First-principles data

vdW-DF2 gives CsHoZnTe3 (No. 63) a V/N of 39.4 Å^3/atom. Experimentally, it has a volume of 35.31 Å³/atom (153 K, diffraction).

r²SCAN gives BaTe4O9 (No. 15) (on the r2SCAN+D4 structure) an ε_∞ of 4.15.

PBE0 predicts that α-lanthanum sulfide has a calculated VBM–CBM gap of 2.43 eV. In the lab, La2S3 (phase not stated) shows a band gap of 2.91 eV.

PBE0 gives gupeiite (triiron silicide) a heat of formation of -0.13 eV atom⁻¹. In the lab, it shows a formation enthalpy of -93.8 kJ/mol, or -0.243 eV/atom (298 K).

B3LYP predicts that columbite cobalt niobate has a unit-cell edge length a of 14.240 Å, a lattice parameter b of 5.803 Å and a length of lattice vector c of 5.084 Å. Experimentally, it has a = 14.148, b = 5.712, c = 5.045 Å (diffraction, on the paper's own axes).

r2SCANh predicts that CsCuZrS3 (No. 63) has a calculated VBM–CBM gap of 1.48 eV. In the lab, it shows a band gap of 1.42 eV (diffuse reflectance).

r2SCAN+D4 gives Ni3TeO6 (R3) a heat of formation of -1.22 eV atom⁻¹. When it is measured, the formation enthalpy is -1265 kJ/mol (powder, 298 K, transpiration vapour pressure).

LDA predicts that epsilon-Cu3Sn (No. 63) has a V/N of 13.3 Å^3/atom. Experimentally, Cu3Sn (Cmcm) has a volume of 14.27 Å³/atom (293 K, diffraction).

PET-MAD, harmonic, on a structure that the potential relaxed and DFT didn't predicts that rock salt magnesium sulfide has a Γ-point TO mode frequency of 241 cm⁻¹. Measurements on MgS (Fm-3m) find a zone-centre TO phonon of 251 cm⁻¹ (NaCl type).

AM05 gives Ba2CuTeO6 (No. 12) a unit-cell edge length a of 10.368 Å, a lattice parameter b of 5.676 Å, a length of lattice vector c of 10.179 Å and a β angle of 107.29 °.

r2SCAN+rVV10, corrected for spin-orbit coupling gives B20 PtAl (No. 198) a heat of formation of -1.06 eV atom⁻¹. In experiments on it, the formation enthalpy is -47.95 kcal/mol (298 K).

B3LYP gives GaP (gallium phosphide) a V/N of 21.1 Å^3/atom. Experiment gives it a volume of 20.24 Å³/atom (diffraction).

B3LYP gives LiI (lithium iodide) (No. 225) a calculated lowest direct bandgap of 5.56 eV. In experiments on LiI (Fm-3m), the optical gap is 5.94 eV (lowest exciton peak).

optB86b-vdW predicts that Na3Sn2ClF6 (No. 167) has a unit-cell edge length a of 5.732 Å and a length of lattice vector c of 43.014 Å. When it is measured, a = 5.741, c = 43.503 Å (296 K, X-ray diffraction).

rVV10 predicts that tetragonal Mn2Sb (P4/nmm) has a V/N of 16.6 Å^3/atom. In experiments on it, the volume is 18.17 Å³/atom (diffraction).

r2SCANh predicts that romarchite (tin monoxide) has a calculated lowest direct bandgap of 2.87 eV. As measured, SnO (P4/nmm) has a smallest direct gap of 2.27 eV.